DFT results

Crystal & Symmetry & Case & Theory & Remark & Result & lab value \\
\hline
AgBr$_{3}$ & R$\bar{3}$m, no. 166 & - & GFN1-xTB (tight binding) & - & volume 31 Å³/atom & - \\
C$_{2}$N$_{2}$Se$_{3}$ & Pnma, no. 62 & - & r²SCAN+D3(BJ) & - & lattice constant a 9.925 Å; lattice constant b 13.38 Å; lattice constant c 4.439 Å; density 3.255 g/cm³; mean distance to the nearest neighbour 1.524 Å; shortest distance from Se to its first shell of neighbours 1.835 Å & a = 10.14, b = 13.451, c = 4.514 Å (diffraction structure refinement, on the paper's own axes) \\
Ag$_{8}$BiIn$_{3}$ & R3m, no. 160 & - & DFT-r2SCAN & - & volume 20 Å³/atom & - \\
Al$_{2}$C$_{6}$Cl$_{10}$N$_{2}$S$_{4}$ & P$\bar{1}$, no. 2 & +2% uniaxial strain along [001] & rVV10 & - & mean electron effective mass 2.01 m_e & - \\
Bi$_{2}$HfO$_{6}$Sn & R3, no. 146 & - & mBJ & - & hole mass (harmonic mean over directions) 0.917 m_e & - \\
CoMnRhSi & F$\bar{4}$3m, no. 216 & -2% biaxial strain in the (001) plane & DFT-HSE06 & - & net magnetic moment 1.3 μB/atom & - \\
BaSrAgBi & F-43m & +2% biaxial strain in the (111) plane, other dimensions held & DFT-HSE06 & - & calculated smallest direct gap 0.532 eV; energy relative to the unstrained cell 5.343 meV/atom; mean in-plane stress, positive in tension 1.248 GPa & - \\
NbO$_{4}$Sc & Cmmm, no. 65 & -1.6% uniaxial strain along [100] & DFT-HSE06 & - & mean electron effective mass 0.88 m_e & - \\
Ti3Sn & Cmcm & +1.12% shear strain between [100] and [010] & DFT-r2SCAN & - & mean distance to the nearest neighbour 2.819 Å; shortest distance from Sn to its first shell of neighbours 2.865 Å; longest distance from Sn to its first shell of neighbours 3.069 Å & - \\
BiDy$_{2}$O$_{2}$ & I4/mmm, no. 139 & at 2.5 GPa & DFT-PBEsol & - & volume 19 Å³/atom & - \\
CGeSn & F222, no. 22 & - & BEEF-vdW & doubtful: it includes the strain energy of another functional's geometry & energy relative to the I41md order 12.12 meV/atom & - \\
AgC$_{2}$N$_{3}$ & Pnma, no. 62 & at 6 GPa & DFT-HSE06 & - & volume 12 Å³/atom & AgC2N3 (Pnma) at ambient pressure: volume = 14.53 Å³/atom (diffraction) \\
L12 HfPt$_{3}$ & Pm$\bar{3}$m, no. 221 & - & DFT-PBEsol & - & bulk modulus 258 GPa & - \\
Ag$_{2}$CdPbSSe$_{3}$ & Amm2, no. 38 & - & DFT-r2SCAN & - & density of states within about 0.4 eV of the Fermi level 0.454 states/eV per atom & - \\
Fe$_{14}$MnSi & Cmmm, no. 65 & +2.25% uniaxial strain along [100], other dimensions held & SOGGA & - & net magnetic moment 1.9 μB/atom & - \\
paratellurite (O$_{2}$Te) & - & - & WC & - & median energy of the optical transitions 5.717 eV & - \\
AgAuLa$_{2}$Mg$_{4}$ & Amm2, no. 38 & +2.4% biaxial strain in the (010) plane & DFT-r2SCAN & - & density of states within about 0.4 eV of the Fermi level 0.640 states/eV per atom; energy relative to the unstrained cell 4.232 meV/atom; mean in-plane stress, positive in tension 1.081 GPa & - \\
C$_{2}$H$_{6}$Zn & P2$_{1}$/c, no. 14 & - & DFT (LDA) & - & mean electron effective mass 0.65 m_e & - \\
Mg$_{4}$MnSTe$_{4}$ & I$\bar{4}$, no. 82 & - & AM05 & doubtful: it includes the strain energy of another functional's geometry & formation energy -0.7 eV/atom & - \\
BrOY & P4/nmm, no. 129 & - & vdW-DF2 & - & mean electron effective mass 0.52 m_e & - \\
AuNi$_{2}$Ti$_{2}$ & P4/mbm, no. 127 & - & DFT-HSE06 & - & density of states within about 0.2 eV of the Fermi level 0.353 states/eV per atom & - \\
Ag$_{2}$CrFSe$_{2}$ & Pmmn, no. 59 & no spin & AM05 & - & density of states within about 0.4 eV of the Fermi level 0.807 states/eV per atom & - \\
Cs$_{3}$PS$_{2}$Se & Cc, no. 9 & - & PBEsol+D3 & doubtful: it includes the strain energy of another functional's geometry & energy relative to the Cm order with 67% unlike pairs -0.984 meV/atom & - \\
CuIr$_{4}$NiW$_{2}$ & P4/nmm, no. 129 & +3% biaxial strain in the (001) plane & MGGAC & - & density of states within about 0.4 eV of the Fermi level 0.573 states/eV per atom & - \\